Crystal & Space group & experimental value & Theory & High-frequency dielectric constant calculated with r2SCAN \\
\hline
aluminum antimonide & F$\bar{4}$3m & electronic permittivity 10.24 (zincblende, from refractive index) & r²SCAN, on the structure from HSEsol & 10.07 \\
WSn$_3$O$_6$ & P6$_3$ & - & r²SCAN, on the structure from r²SCAN+rVV10 & 6.09 \\
Sr3Nb2O8 & R-3m & - & r²SCAN, on the structure from r²SCANh & 3.43 \\
T2-MgAl2C2 & P-3m1 & - & r²SCAN, on the structure from HSE06 & 7.26 \\
orthorhombic tin monoselenide & Pnma & electronic permittivity 18 (single crystal, along b, 295 K, far-infrared reflectance) & r²SCAN, on the structure from r²SCAN+rVV10 & 15.03 \\
cubic disodium tungstate & - & - & r²SCAN, on the structure from r²SCANh & 2.73 \\
AlLaBaO$_4$ & P2$_1$2$_1$2$_1$ & - & r²SCAN, on the structure from HSE06 & 3.84 \\
In$_2$C$_3$N$_6$ & R$\bar{3}$c & - & r²SCAN, on the structure from HSE06 & 3.80 \\
Cu2SiSe2S & Cmc21 & - & r²SCAN, on the structure from B3LYP & 8.76 \\